Simulation summary

LAK gives B2 YMg a shear modulus (isotropic average) of 30.1 GPa, a polycrystalline Young's modulus E of 74.2 GPa, an isotropic Poisson ratio ν of 0.231, a C11 of 65.1 GPa, a C12 of 36.4 GPa and a C13 of 36.4 GPa. As measured, it has a shear modulus of 26.8 GPa (Voigt average from measured stiffnesses), a C11 of 53.3 GPa and a C12 of 36.4 GPa. HSEsol predicts that Mn7SiO12 [I41/acd] has a shear modulus (isotropic average) of 80.7 GPa, a polycrystalline Young's modulus E of 214 GPa, an isotropic Poisson ratio ν of 0.325, a C11 of 300 GPa, a C12 of 146 GPa and a C13 of 150 GPa. revTPSS predicts that AuGa₂ [#225] has a shear modulus (isotropic average) of 16.9 GPa, a polycrystalline Young's modulus E of 47.8 GPa, an isotropic Poisson ratio ν of 0.411, a C11 of 103 GPa, a C12 of 82.8 GPa and a C13 of 82.8 GPa. r²SCAN0 predicts that ceria (CeO₂) has a shear modulus (isotropic average) of 87.8 GPa, a polycrystalline Young's modulus E of 232 GPa, an isotropic Poisson ratio ν of 0.323, a C11 of 420 GPa, a C12 of 118 GPa and a C13 of 118 GPa. Experiment gives it a shear modulus of 82.7 GPa (cubic fluorite, ceramic, ultrasonic shear sound speed and XRD density), a Young's modulus of 200 GPa (ceramic, 297 K), a Poisson's ratio of 0.3 (fluorite, 298 K), a C11 of 403 GPa (Brillouin scattering) and a C12 of 105 GPa (Brillouin scattering). DFT-PBE gives geikielite (MgTiO3) [R-3] a shear modulus (isotropic average) of 83.8 GPa, a polycrystalline Young's modulus E of 214 GPa, an isotropic Poisson ratio ν of 0.277, a C11 of 311 GPa, a C12 of 131 GPa and a C13 of 80.2 GPa. vdW-DF2 predicts that zincblende ZnTe has a shear modulus (isotropic average) of 18.8 GPa, a polycrystalline Young's modulus E of 47.7 GPa, an isotropic Poisson ratio ν of 0.271, a C11 of 51.2 GPa, a C12 of 26.5 GPa and a C13 of 26.5 GPa. Experimentally, ZnTe (F-43m) has a shear modulus of 23.4 GPa, a Young's modulus of 61.1 GPa, a Poisson's ratio of 0.3, a C11 of 71.34 GPa (cubic, single crystal, 298 K) and a C12 of 40.9 GPa (cubic). DFT-PBEsol predicts that hexagonal CrH [#194] has a shear modulus (isotropic average) of 174 GPa, a polycrystalline Young's modulus E of 430 GPa, an isotropic Poisson ratio ν of 0.235, a C11 of 472 GPa, a C12 of 182 GPa and a C13 of 155 GPa. PBE+D3 predicts that NaCl-type CaSe has a shear modulus (isotropic average) of 35.8 GPa, a polycrystalline Young's modulus E of 87.6 GPa, an isotropic Poisson ratio ν of 0.223, a C11 of 124 GPa, a C12 of 17.2 GPa and a C13 of 17.2 GPa. HSE06+D3 gives MgCu2-type LaAl₂ a shear modulus (isotropic average) of 55.2 GPa, a polycrystalline Young's modulus E of 134 GPa, an isotropic Poisson ratio ν of 0.216, a C11 of 168 GPa, a C12 of 33.9 GPa and a C13 of 33.9 GPa. When it is measured, the C11 is 144 GPa. LAK gives hexagonal La2O3 [P-3m1] a shear modulus (isotropic average) of 39.5 GPa, a polycrystalline Young's modulus E of 107 GPa, an isotropic Poisson ratio ν of 0.349, a C11 of 203 GPa, a C12 of 119 GPa and a C13 of 82.1 GPa. rVV10 gives CaZn2 [Imma] a shear modulus (isotropic average) of 21.9 GPa, a polycrystalline Young's modulus E of 56.5 GPa, an isotropic Poisson ratio ν of 0.291, a C11 of 96.8 GPa, a C12 of 18.2 GPa and a C13 of 37.4 GPa. vdW-DF3-opt2 predicts that orthorhombic perovskite SmScO₃ has a shear modulus (isotropic average) of 86.7 GPa, a polycrystalline Young's modulus E of 223 GPa, an isotropic Poisson ratio ν of 0.285, a C11 of 304 GPa, a C12 of 118 GPa and a C13 of 130 GPa. B3LYP predicts that rocksalt NiO has a shear modulus (isotropic average) of 101 GPa, a polycrystalline Young's modulus E of 258 GPa, an isotropic Poisson ratio ν of 0.281, a C11 of 345 GPa, a C12 of 122 GPa and a C13 of 122 GPa. Experiment gives NiO (Fm-3m) a shear modulus of 90.77 GPa (single crystal, 298 K), a Young's modulus of 220 GPa (298 K, fully dense), a Poisson's ratio of 0.28 (single crystal, 298 K), a C11 of 344.6 GPa (bunsenite, single crystal, 298 K) and a C12 of 125 GPa. LAK predicts that NaAl₁₁O₁₇ [#194] has a shear modulus (isotropic average) of 76.0 GPa, a polycrystalline Young's modulus E of 198 GPa, an isotropic Poisson ratio ν of 0.301, a C11 of 350 GPa, a C12 of 135 GPa and a C13 of 67.3 GPa. When it is measured, the Young's modulus is 210 GPa (β-Al2O3), the Poisson's ratio is 0.25 (β-Al2O3), the C11 is 351 GPa (beta alumina, single crystal, optical interferometry) and the C12 is 136 GPa (beta alumina, single crystal, optical interferometry). B3LYP predicts that α-NiS has a shear modulus (isotropic average) of 44.5 GPa, a polycrystalline Young's modulus E of 116 GPa, an isotropic Poisson ratio ν of 0.300, a C11 of 169 GPa, a C12 of 67.8 GPa and a C13 of 57.2 GPa. rev-vdW-DF2 predicts that scheelite ZrGeO₄ has a shear modulus (isotropic average) of 90.6 GPa, a polycrystalline Young's modulus E of 238 GPa, an isotropic Poisson ratio ν of 0.315, a C11 of 394 GPa, a C12 of 168 GPa and a C13 of 131 GPa.